First-principles data

With r2SCAN+rVV10, we obtain for C6S4I4 (space group P-1) an electrons per atom (filled shells, C 2p) of 3.1, an electrons per atom (filled shells, S 3p) of 3.9, a band centre from the valence band top (filled shells, S 3p) of -5.44 eV, an electrons per atom (filled shells, I 5p) of 4.9 and a band centre from the valence band top (filled shells, I 5p) of -3.75 eV.
With r2SCAN, we obtain for D03 CrFe3 a permittivity at 633 nm (ε1) of -0.08 and a permittivity at 633 nm (ε2) of 32.
Calculations on GaCr5Se8 (space group #216) with r2SCAN yield an elastic constant (C11) of 109 GPa, an elastic constant (C12) of 59.0 GPa and an elastic constant (C44) of 37.6 GPa.
Calculations on ZnSe (space group #160) with r2SCAN yield a volume of 22.8 Å³/atom. Experiment gives ZnSe (F-43m) a volume of 22.76 Å³/atom (diffraction).
Calculations on ScRhGa4 (space group #63) with r2SCAN yield a resistivity times mean free path along worst axis of 29.1 ×10⁻¹⁶ Ω m².
With r2SCAN+U shifted to the HSE06 gap, we obtain for K2VW3O12 (space group #12) a refractive index at 589 nm (at 50° from c) of 2.20, a refractive index at 589 nm (along b) of 2.21 and a refractive index at 589 nm (at 15° from a) of 2.38.
Calculations on GdSi (space group #62) with r2SCAN yield a colour CIELAB (L*) of 71, a colour CIELAB (a*) of 0.00, a colour CIELAB (b*) of -1 and a colour CIELAB (C*) of 1.
With r2SCAN, we obtain for Sr2Ga2F10·H2O (space group #64) an energy of formation of -3.09 eV/atom.
Calculations on CuAlOSe (space group #129) with r2SCAN yield a reflectance (450 nm) of 42 %, a reflectance (550 nm) of 37 %, a reflectance (633 nm) of 37 % and a reflectance (650 nm) of 36 %.
With r2SCAN, we obtain for Y2Rh5Zn2Ga (space group #127) a mean Bader charge (Y) of 1.72 e, a mean Bader charge (Rh) of -0.80 e, a mean Bader charge (Zn) of 0.07 e and a mean Bader charge (Ga) of 0.41 e.
With r2SCAN+U shifted to the HSE06 gap, we obtain for olivine Co2SiO4 a refractive index at 589 nm (along a) of 1.84, a refractive index at 589 nm (along b) of 1.86 and a refractive index at 589 nm (along c) of 1.87. Measurements on Co2SiO4 (beta (modified spinel), Imma) find a refractive index of 1.93 (at 589 nm, middle principal value) and a refractive index of 1.95 (at 589 nm, greatest principal value).
Calculations on La2AlSn (space group #38) with r2SCAN yield a bulk modulus of 55 GPa.